Computed values

Formula & Space group & Case & Theory & Remark & Calculated band gap Eg [eV] & experiment \\
\hline
Hf4ON & Cmmm & - & HISS+SOC & - & 0.0 & - \\
PbCdSSe & R3m & - & SCAN & - & 0.9 & - \\
CuAgS4O10 & P-1 & on the lattice of CuAgSe4O10 & HLE16 & - & 0.0 & - \\
LuInNb2O8 & Cm & - & r2SCAN+D3(BJ)-ATM & - & 3.9 & - \\
La2Rh2Ag & P2/m & -1.2% (001) biaxial strain & HSE12s & - & 0.0 & - \\
Nb3Pd & Pm-3n & - & HSE12s+SOC & - & 0.0 & - \\
InGeSb & P2_13 & - & HSE06 hybrid DFT & - & 0.0 & - \\
B1 ZnTe & - & - & HISS & - & 0.0 & ZnTe (F-43m): band gap = 2.39 eV (2 K) \\
Hf3Sn & Pm-3m & - & rSCAN & - & 0.0 & - \\
AuAlSe2 & I-42d & - & PBEsol+SOC & doubtful: the gap is so narrow that the bands may be crossed or inverted & 0.0 & - \\
Pb4Zr3O10 & I4/mmm & at the lattice parameters of Ba4Zr3O10 & HSE06 hybrid DFT & - & 3.1 & - \\
HfPtS2Se2 & C2/m & - & HSE06 hybrid DFT & - & 0.9 & - \\
BaInZn2Ge & Imm2 & - & WC & - & 0.0 & - \\
ErOF & P4/nmm & - & HSE06 hybrid DFT & - & 4.3 & - \\
MgZn3O4 & P-43m & at 4 GPa & AM05 & - & 1.5 & MgZn3O4 (alloy, P63mc): band gap = 3.83 eV (film, optical absorption) \\
FeCo2AlC & P4/mmm & +2% (100) biaxial strain, out-of-plane dimension fixed & HSE06 hybrid DFT & - & 0.0 & - \\
LiScIrAs & F-43m & - & vdW-DF3-opt1 & - & 0.0 & - \\
ScGaN2 & Pmc21 & - & RS-DDH & - & 3.7 & - \\
MnTe & Cmc2_1 & - & PBE0-1/3 & - & 4.3 & MnTe (P63/mmc): band gap = 1.3 eV (roughly, an indirect gap, at liquid-helium temperature, on a bulk sample) \\
HfSeS & P-3m1 & 2 + 2 superlattice & CAM-B3LYP & doubtful: differences from other cells or methods may come from unequal k-meshes, smearings or other settings & 4.1 & - \\
SrBi2O4 & C2/m & - & DFT-LDA & - & 2.6 & - \\
CdHg3Te4 & I-42m & - & HSE06 hybrid DFT & - & 0.3 & - \\
Mg5S4Te & R3m & - & r2SCAN meta-GGA & - & 1.9 & - \\
SnHfSSe3 & Cm & - & HISS & - & 1.3 & - \\
Pb5C4Ge & I-4m2 & +0.5% (001) biaxial strain & HSE06 hybrid DFT & - & 0.0 & - \\
BaNiZnCl6 & P312 & - & HSE06 hybrid DFT & - & 4.5 & - \\
ScCd2 & P6/mmm & at the lattice parameters of ScZn2 & r2SCAN meta-GGA & - & 0.0 & - \\
LaPd2Cd & R-3m & - & HSE06 hybrid DFT & - & 0.0 & - \\
AsS2 & P2_1 & - & r2SCAN+D3(BJ) & - & 1.5 & - \\
LiNbOsSi & F-43m & - & HSE06 hybrid DFT & - & 0.8 & - \\
HgZn3SeTe3 & Amm2 & - & r2SCAN+D4+SOC & - & 0.3 & - \\
Ti4N & Pm-3m & - & HSE06 hybrid DFT & - & 0.0 & - \\